Computed values

Compound	Symmetry	System	experimental value	Method	Remark	Result
Ta2AuAl(110) surface	P4/mmm, #123	film 4.0 angstroms in thickness	-	hybrid DFT (HSE06)	-	density of states within about 0.2 eV of the Fermi level 0.363 states/eV per atom
Sc3PdAg3O8	C2/m, #12	neutral V_Sc center (site 1 of 2), supercell size: 30 atoms, reference: pure elements	-	PET-OMat-S (machine-learned potential)	-	defect formation energy 11.43 eV
BaYIn2	P4/mmm, #123	-	-	PET-OMat-S (machine-learned potential)	-	volume 32.3 Å³ per atom
Ag2S3(100) surface	Fdd2, #43	film 6.0 angstroms in thickness	-	DFT (r2SCAN)	-	electron affinity 4.66 eV
SnGeSb4Te8	C2/m, #12	2D sheet, 2-layer	-	rev-vdW-DF2	-	ionization potential 4.81 eV
MnFe2Co	P-6m2, #187	-	-	vdW-DF-C09	-	net moment 0.00 μB per atom
In2AlP2As	Cm, #8	neutral O_i center, supercell size: 36 atoms, reference: pure elements	-	hybrid DFT (HSE06)	-	defect formation energy -2.20 eV
Al2Ga3NP4	C2, #5	-	-	TASK	-	hole mass (harmonic mean over directions) 0.381 m_e
TaPd2Cu	P4/mmm, #123	-	-	DFT (r2SCAN)	-	lattice constant a 2.844 Å; lattice constant c 7.263 Å; density 12.93 g/cm³; mean distance to the nearest neighbour 2.672 Å; shortest distance between two atoms 2.633 Å
alpha-V2O5(100) surface	-	film 8.8 angstroms in thickness	bulk V2O5 (Pmmn): smallest direct gap = 2.3 eV (powder, diffuse reflectance)	HISS	-	calculated smallest direct gap 3.859 eV
Ir3Ni	P-6m2, #187	-	-	hybrid DFT (HSE06)	-	density of states within about 0.2 eV of the Fermi level 0.972 states/eV per atom; mean Fermi velocity 4.782 10⁵ m/s
Ga2AlB3As6	P1, #1	-	-	PBEsol0	-	calculated widest gap near the Fermi level 1.780 eV; calculated gap between filled and empty levels 1.780 eV
VNbO4(100) surface	Cmm2, #35	film 13.1 angstroms in thickness	-	DFT (r2SCAN)	doubtful: it includes the strain energy of another functional's geometry	surface energy 0.81 J/m²
CdMn2Br6	P-31m, #162	2D sheet, 1 ML	-	PBEsol+DMFT	-	calculated band gap 3.81 eV
HfCrP	-	(001)-oriented film, about 8 Å thick, with iron in place of the outermost hafnium	-	mBEEF	doubtful	net moment 0.66 μB per atom
Sr2Ir2InSi	P4mm, #99	Ba_Sr center (9-fold site), 1-in-8 replacement	-	r2SCAN+SOC	-	substitution energy 0.22 eV